Computed values

| Crystal | Space group | Case | observed | Functional | Volume [Å³ per atom] |
|---|---|---|---|---|---|
| SrScRhS4 | P-1, no. 2 | - | - | DFT (r2SCAN) | 22.6 |
| CsAg | Pm-3m, no. 221 | - | - | DFT (r2SCAN) | 43.6 |
| ScWP2 | P3, no. 143 | - | - | r²SCAN+rVV10 | 17.0 |
| Ag2InGe | Pmma, no. 51 | - | - | DFT (r2SCAN) | 20.4 |
| YCoMnO5 | P21/c, no. 14 | - | - | r²SCAN+U | 10.4 |
| BaMgGeTe4 | I-4, no. 82 | - | - | r²SCAN+rVV10 | 36.0 |
| beta-manganese tetraborate | - | - | - | r²SCAN+U | 7.8 |
| V2AlAs3 | C2 | - | - | r²SCAN+rVV10 | 18.5 |
| Ag2HfIrO5 | P42/mcm, no. 132 | - | - | DFT (r2SCAN) | 15.2 |
| Cu8Cr4Ge7O24 | P2/m, no. 10 | - | - | hybrid DFT (HSE06) | 10.4 |
| Zn2In2S5 | Cm | no spin | Zn2In2S5 (R3m): volume 22.00 Å³/atom (diffraction) | r²SCAN+rVV10 | 21.2 |
| AuIrSe4 | P2/m, no. 10 | without spin polarization | - | r²SCAN+rVV10 | 21.5 |
| A15 Nb3Al | Pm-3n | - | - | DFT (r2SCAN) | 17.4 |
| VIrSi | Pnma, no. 62 | - | - | r²SCAN+rVV10 | 13.9 |
| TiTaN3 | Ibca, no. 73 | - | - | DFT (r2SCAN) | 11.1 |
| Cu4VO4 | Immm, no. 71 | - | - | hybrid DFT (HSE06) | 11.9 |
| MnRuO3(SO4) | Cmc21, no. 36 | - | - | r²SCAN+U+rVV10 | 18.1 |
| Ni2C | Cmmm, no. 65 | - | - | DFT (r2SCAN) | 9.3 |
| CsRbSrSi4 | R3, no. 146 | - | - | DFT (r2SCAN) | 32.8 |
| Sr3VSb3 | P21/c | - | - | DFT (r2SCAN) | 34.8 |
| Fe2GaGe | I4/mmm, no. 139 | - | - | DFT (r2SCAN) | 13.1 |
| Y2CoSnO6 | Ibca, no. 73 | - | - | r²SCAN+U+rVV10 | 13.2 |
| Mo4B | P4/mmm, no. 123 | - | - | DFT (r2SCAN) | 14.2 |
| AlTa3N6 | Cm, no. 8 | - | - | DFT (r2SCAN) | 13.7 |
| NaMnAs | P4/nmm, no. 129 | - | volume 20.87 Å³/atom (diffraction) | r²SCAN+rVV10 | 20.2 |
| La2Cr2B3 | Pmma | - | - | DFT (r2SCAN) | 19.0 |
| platinum diselenide | Pbcn, no. 60 | without spin polarization | PtSe2 (P-3m1): volume 20.18 Å³/atom (diffraction) | r²SCAN+rVV10 | 20.8 |
| Cd2BeTe3 | P42/mnm, no. 136 | - | - | r²SCAN+rVV10 | 31.4 |
| Ba2SrGe2 | C2/c, no. 15 | - | - | DFT (r2SCAN) | 37.2 |
| La5Cu4GaAl15 | I4mm, no. 107 | - | - | DFT (r2SCAN) | 19.8 |
| Sc2WTe5 | P-1, no. 2 | - | - | r²SCAN+rVV10 | 29.1 |
| Fe2Ni4N | Cmmm, no. 65 | - | - | DFT (r2SCAN) | 10.6 |